{"compound": "tetragonal NiNa2RbO2", "space_group": "I4/mmm", "method": "r2SCAN meta-GGA", "share of O p in the valence edge [%]": 30}
{"compound": "orthorhombic TlS", "space_group": "Pnma", "method": "r²SCAN+rVV10", "formation energy [eV per atom]": -0.27, "measured": "TlS (I4/mcm): formation enthalpy -52.72 kJ/mol (298 K)"}
{"compound": "orthorhombic CoRbO2", "space_group": "C222", "method": "r²SCAN+U", "formation energy [eV per atom]": -1.30}
{"compound": "monoclinic BiCaO2Br", "space_group": "P21/m", "method": "HSEsol", "calculated band gap [eV]": 4.47}
{"compound": "rhombohedral ThLiON", "space_group": "R-3m", "method": "HSE06 hybrid DFT", "calculated least direct gap [eV]": 4.43}
{"compound": "orthorhombic FeMnNaF7", "space_group": "Imma", "method": "r²SCAN+U", "density [g/cm³]": 3.07, "energy above competing phases [meV/atom]": 37}
{"compound": "monoclinic Gd5O10Se2Br3", "space_group": "C2/m", "method": "r2SCAN meta-GGA", "volume [Å³ per atom]": 17.3}
{"compound": "monoclinic Hg9Te", "space_group": "P21", "method": "DFT (PBEsol)", "formation energy [eV per atom]": 0.00}
{"compound": "clinopyroxene MnSrGe2O6", "system": "pH: 7, window: pH", "method": "a Pourbaix diagram (r²SCAN+U, with tabulated energies of ions and oxides)", "driving force to decompose in water at pH 7 and 0.6 V [eV per atom]": 0.10, "share of its atoms other than O and H that dissolve or leave as gas at pH 7 and 0.6 V [%]": 100, "volume of the solids with oxygen that it turns into at pH 7 and 0.6 V, over its own": 0.0}
{"compound": "tetragonal Al2Pd2La", "space_group": "P4/nmm", "method": "r2SCAN meta-GGA", "density [g/cm³]": 6.83, "energy above competing phases [meV/atom]": -1, "cohesive energy [eV/atom]": 4.75, "states at Fermi level [per eV per atom]": 0.71}
{"compound": "monoclinic AgCsS3", "space_group": "C2/c", "method": "r²SCAN+rVV10", "volume [Å³ per atom]": 27.1}
{"compound": "rhombohedral NaGeCl3", "space_group": "R-3", "system": "gap: G0W0, wavelength: 589, thickness: 500", "method": "G0W0 from r²SCAN", "calculated band gap by G0W0 to which the spectrum is moved [eV]": 5.99}
{"compound": "hexagonal Zn2Ca2P2Te", "space_group": "P63/mmc", "method": "r²SCAN+rVV10", "volume [Å³ per atom]": 22.2}
{"compound": "TbPdBi", "space_group": "F-43m", "method": "DFT (PBE)", "density [g/cm³]": 10.29, "energy above competing phases [meV/atom]": -139, "states at Fermi level [per eV per atom]": 0.01}
{"compound": "monoclinic Ce4B2N5", "space_group": "C2/m", "method": "DFT (PBE)", "largest atomic moment [μB]": 0.37, "magnetisation [T]": 0.13, "size of the spin polarisation at Fermi level [%]": 41, "lead of parallel spins over the best other order [meV per magnetic atom]": 1}
{"compound": "calcite-type InBO3", "space_group": "R-3c", "method": "r2SCAN meta-GGA", "shear modulus [GPa]": 77, "Young's modulus [GPa]": 201}
{"compound": "tetragonal Au2NbZr2Sc", "space_group": "P4/mmm", "method": "r2SCAN meta-GGA", "formation energy [eV per atom]": -0.47}
{"compound": "tetragonal Cu2ZrMg", "space_group": "P4/mmm", "system": "spin-unpolarized", "method": "r2SCAN meta-GGA", "density [g/cm³]": 6.16, "cohesive energy [eV/atom]": 3.86, "states at Fermi level [per eV per atom]": 0.504}
{"compound": "monoclinic Rb2O7Cl", "space_group": "P21/m", "method": "r2SCAN meta-GGA", "remark": "the magnetic order is undecided", "magnetic moment [μB per atom]": 0.00}
{"compound": "cubic TaCrBa2O6", "space_group": "Fm-3m", "method": "r2SCAN meta-GGA", "density [g/cm³]": 7.67, "energy above competing phases [meV/atom]": -77, "cohesive energy [eV/atom]": 6.38}
{"compound": "rhombohedral CsIBr2", "space_group": "R-3m", "method": "r²SCAN+rVV10", "volume [Å³ per atom]": 38.4}
{"compound": "tetragonal VNaH5", "space_group": "P4/nmm", "method": "DFT (PBE)", "largest atomic moment [μB]": 0.56, "magnetisation [T]": 0.00, "size of the spin polarisation at Fermi level [%]": 0.0, "lead of parallel spins over the best other order [meV per magnetic atom]": -55.3}
{"compound": "trigonal Ag5Tl2O6", "space_group": "P-31m", "method": "r2SCAN meta-GGA", "remark": "the magnetic order is undecided", "magnetic moment [μB per atom]": 0.00}
{"compound": "rhombohedral VMn2NiO6", "space_group": "R3", "method": "r²SCAN+rVV10", "volume [Å³ per atom]": 9.6}